Computed values

formula; space group; system; theory; remark; result; lab value
CoGeSr2; R3m; constrained to the Sr2IrGe lattice; MACE-MPA-0 (machine-learned potential); -; "isotropic shear modulus μ (Hill approximation) 10.59 GPa; modulus of elasticity (Hill average) 26.23 GPa; second-order elastic constant C11 38.38 GPa; second-order elastic constant C12 5.75 GPa; second-order elastic constant C13 7.59 GPa; second-order elastic constant C33 32.08 GPa"; -
Ca3O5Si; I4/mcm; -; HSE06; -; average volume per atom 12 Å3/atom; Ca3O5Si (Cm): volume = 13.36 Å³/atom (diffraction)
AlCs2H5; P4/mmm; -; PBEsol+SOC; -; directional harmonic mean hole mass ⟨1/mh*⟩⁻¹ 0.898 m₀; -
Ru4PtNi; Pm; Amm2 order; MACE-MPA-0 (machine-learned potential); -; average volume per atom 14 Å3/atom; -
Ru3Ta8Zn; P4/mmm; at 12 gigapascals; HSE06; -; average volume per atom 16 Å3/atom; -
HgN6; P2_1/c; -; HSE06+D3(BJ); -; calculated min. direct gap 3.499 eV; -
Pd3Sn4; R-3m; -; PET-MAD-S 1.6 (machine-learned potential); -; lowest Γ-point phonon frequency excluding acoustic modes (imaginary reported as negative) 61.12 cm-1; -
Cu2MgPd3; P-3m1; biaxial ε∥ = +1.5%, (10-10) plane; r²SCAN; -; average volume per atom 14 Å3/atom; -
InSeO3H; P-1; -; PBEsol; -; heat of formation -0.8 eV atom⁻¹; -
Ga2S2SeTeZn; P1; -; PBEsol; -; heat of formation -0.6 eV atom⁻¹; -
PbSe2Zn; P4/mmm; -; PET-OMat-S (machine-learned potential); -; "second-order elastic constant C44 17.26 GPa; Poisson's ratio from the Hill-averaged bulk and shear moduli 0.285; isotropic aggregate VP 3.427 km s⁻¹; speed of sound (shear waves, polycrystal) 1.878 km s⁻¹; Debye temperature from elastic constants 212.1 K"; -
AgIn5; I4/mcm; -; HSE06; -; heat of formation 0.0 eV atom⁻¹; -
C6H6In2Br2Se4; P-1; at 1 gigapascals; CHGNet 0.3.0+D3(BJ) (machine-learned potential); -; average volume per atom 16 Å3/atom; -
TaNb2MoC4; P1; P1 order; r2SCAN+SOC; doubtful: it includes the strain energy of another functional's geometry; heat of formation -0.5 eV atom⁻¹; -
RuIr2Si2; P-3m1; -; r²SCAN; without LO-TO splitting; highest optical phonon frequency at Γ 381 cm-1; -
C4H9N; P21/c; -; rev-vdW-DF2; -; calculated min. direct gap 5.162 eV; -
MgLa2O4; Cmce; on the lattice of MgIn2O4; r²SCAN; -; average electron effective mass 0.69 m₀; -
C17H22B10; P-1; at 4 gigapascals; r2SCAN+D3(BJ); -; "a-axis lattice constant 6.346 angstrom; unit cell dimension b 11.20 angstrom; c 11.65 angstrom; density 1.496 g/cc; avg. NN distance rNN 1.159 angstrom; minimum first-shell distance around H 1.073 angstrom"; C17H22B10 (P-1): a = 6.971, b = 11.76, c = 12.98 Å (single crystal, 293 K, single-crystal X-ray diffraction, on the paper's own axes)
Sc3Sn; Pm-3m; -; LDA; -; heat of formation -0.5 eV atom⁻¹; -
D022 Al3Nb; -; -; PET-OMAD-S (machine-learned potential); -; heat of formation -0.4 eV atom⁻¹; -
Ag4AuNiSn2; Amm2; constrained to the AuCu4NiSn2 lattice; r²SCAN; -; density of electronic states g(E) within roughly 0.2 eV on either side of the Fermi level 0.325 states/eV per atom; -
HfMo4N2Si; P-6m2; -; r²SCAN; -; "density 9.383 g/cc; avg. NN distance rNN 2.284 angstrom; a-axis lattice constant 3.087 angstrom; c 13.26 angstrom; mean distance d_avg of the 3 nearest atoms from the Mo site 2.114 angstrom"; -
CoGaO6Sr; P-31c; -; PET-OMat-S (machine-learned potential); -; "isotropic shear modulus μ (Hill approximation) 29.84 GPa; modulus of elasticity (Hill average) 80.17 GPa; frequency of the highest optical mode at Γ in the computed cell 561.5 cm-1; ΔE relative to the P312 configuration -0.729 meV per atom; Poisson's ratio from the Hill-averaged bulk and shear moduli 0.343; isotropic aggregate VP 5.378 km s⁻¹"; -
WMoO6; R3m; -; LDA; -; average electron effective mass 0.85 m₀; -